Calculations on CuAu-ordered GaAlN2 (P-4m2) with PBEsol yield a mean atomic volume of 11.1 A^3/atom.
With rigid-ion Morse (force field), we obtain for Mg₂SiO₄ (P3̄m1) ((101̄0) in-plane biaxial strain of -1.5%) a mean atomic volume of 10.6 A^3/atom. Experiment gives unstrained Mg2SiO4 (Pnma) a volume of 10.37 Å³/atom (diffraction).